First-principles data

Crystal & Space group & Theory & DOS near E_F (about ±0.2 eV) [states/eV per atom] & Spin polarization P close to the Fermi level [%] & Maximum site-projected spin moment [μ_B] & experiment \\
\hline
FeScGe & P-62m & GGA-PBEsol & 1.074 & -52.09 & 1.668 & ordered moment = 0.53 μB (hexagonal Fe2P-type, single crystal, for Fe, 4 K, single-crystal neutron diffraction) \\